Computed values

(110) Ru3 Sc4 Si1 surface (space group P4/mmm), film 6.9 angstroms in thickness | r2SCAN+SOC (remark: doubtful: it includes the strain energy of another functional's geometry) | γ_surf: 1.93 J m⁻²
YSI (space group Pmmn), sheet, 2 layers | HSE06+D3 | E_vac − E_CBM: 3.53 eV
Ca2ScPt4Si3 (space group C222), neutral Ca vacancy, 30-atom cell | PBEsol (remark: doubtful: the average over energy may be far from the value at the Fermi level itself, and can even change the other way) | density of states within about 0.4 eV of the Fermi energy: 0.554 states/eV per atom
Bi1 Li1 O6 Sc2 (space group R3) | optB86b-vdW (remark: doubtful: it includes the strain energy of another functional's geometry) | ΔHf: -2.54 eV atom⁻¹
Mg1 O7 Zn6 (space group R3m), neutral interstitial hydrogen, 42 atoms/cell | r²SCAN | greatest distance moved by any host atom: 0.367 angstrom
TeSe2, P substituting for Se in a sheet, 1 in 24 | r²SCAN | a-axis length: 3.939 angstrom | distance between the outermost atomic planes: 3.398 angstrom | average distance from the dopant site to its 3 nearest neighbors: 2.632 angstrom | per-atom area change ΔA/A0: -0.801 %
(110) In2 Pd1 Zr1 surface (space group Cmcm), film 8.1 angstroms in thickness | r²SCAN | γ_surf: 1.47 J m⁻²
K2CuVSe4 (space group Fddd) | HISS | theoretical minimum direct band gap: 2.392 eV
L21 TiRu2Si | HSE06 | theoretical E_gap: 0.73 eV; vs measured: band gap 0.24 eV (polycrystal)
C4 Nb3 Ta5 (space group Cm), neutral niobium monovacancy (site 1 of 3), 36 atoms/cell | r²SCAN | density of states within about 0.4 eV of the Fermi energy: 0.369 states/eV per atom
Hf2VN3 (space group P-3m1), neutral N vacancy (next to 6 Hf), 24-atom cell | HSE06 | density of states within about 0.4 eV of the Fermi energy: 0.279 states/eV per atom | spin polarization near EF: 31.59 % | total magnetic moment per cell: 9.121 μ_B | largest atomic spin magnetic moment: 2.103 μ_B
HfTiGe2O8 (space group Pmmm), S substituting for O (next to 1 Ge and 2 Ti), 3.12% S | HSE12+SOC | theoretical maximum bandgap in the neighbourhood of the Fermi energy: 2.525 eV | theoretical HOMO-LUMO gap: 2.525 eV
Al1 P1 S1 Si1 (space group P3m1), two-dimensional crystal, 1L nanosheet | HLE16 | reciprocal of the direction-averaged inverse hole effective mass: 4.476 m0
Br5 Ca4 P1 (space group C2/m), antimony-for-phosphorus substitution, site fraction 1/4 | LDA (remark: doubtful: it includes the strain energy of another functional's geometry) | substitution energy: 1.01 eV
Ga3 Y1 Zn1, (100) surface slab, approximately 8 Å thick, with In on the outermost Ga sites | HSEsol | work function Φ: 4.12 eV
As2 Au1 F12 (space group P-1), selenium-for-fluorine substitution (site 5 of 6), site fraction 1/24 | r2SCAN+D4 (remark: doubtful: it includes the strain energy of another functional's geometry) | substitution energy: 2.58 eV
AuCuSn2 (space group P-3m1), (10-10) surface, 7.3 Å film | HSEsol (remark: doubtful: it includes the strain energy of another functional's geometry) | γ_surf: 0.82 J m⁻²
Pb4 S2 Se1 Te1 (space group P-1), neutral interstitial lithium, pure-element reservoirs, 32-atom supercell | HSE06 (remark: doubtful: it includes the strain energy of another functional's geometry) | defect formation enthalpy ΔHf: -0.35 eV
In1 Rh5 Ta4 (space group P4/mmm) | MACE-MPA-0 (machine-learned potential) (remark: without LO-TO splitting) | top zone-centre optical mode: 170 cm^-1
Cd1 S4 Zn3 (space group P-4m2), antimony-for-zinc substitution (site 1 of 2), site fraction 1/12 | N12 | total magnetic moment per cell: 0.970 μ_B | largest atomic spin magnetic moment: 0.241 μ_B
(11-20) Ba1 In2 Mg2 Sr2 surface (space group R-3m), film 5.2 angstroms in thickness | SG4 | density of states within about 0.2 eV of the Fermi energy: 0.846 states/eV per atom
Nb4ReMo (space group P2/m) | r²SCAN | density of states within about 0.4 eV of the Fermi energy: 0.624 states/eV per atom
(11-20) Al2 Ni1 Sr1 surface (space group R3m), film 10.5 angstroms in thickness | r²SCAN | theoretical E_gap: 0.00 eV
Mn1 Ti1 V2 (space group Immm), neutral manganese monovacancy, pure-element reservoirs, 36-atom supercell | r²SCAN | defect formation enthalpy ΔHf: 2.22 eV
(100) Co1 Cu2 O2 S2 Sr2 surface (space group I4/mmm), film 5.7 angstroms in thickness | HSE06 | magnetic moment: 0.33 μ_B/atom
NbFeS5 (space group P21/m) | rVV10 | bulk modulus: 44 GPa
As1 N1 Ti2 (space group R3m), neutral arsenic monovacancy, pure-element reservoirs, 28-atom supercell | PBEsol | defect formation enthalpy ΔHf: 2.26 eV
CoSn8 (space group P-62m) | r²SCAN | ΔHf: 0.17 eV atom⁻¹
ZrCo3Si2 (space group P6/mmm), neutral C interstitial, 36-atom cell, from the pure elements | HSE06 (remark: doubtful: it includes the strain energy of another functional's geometry) | defect formation enthalpy ΔHf: 1.34 eV
(11-20) C4 Nb2 Ta1 W1 surface (space group R3m), film 4.7 angstroms in thickness | HSEsol (remark: doubtful: it includes the strain energy of another functional's geometry) | γ_surf: 3.53 J m⁻²
Hg2SnGeP4 (space group I-4) | HSE12s | theoretical E_gap: 0.67 eV
SrCaPt8B2 (space group P-31m), neutral Pt vacancy (6-fold site), 36-atom cell, from the pure elements | r²SCAN | defect formation enthalpy ΔHf: 0.68 eV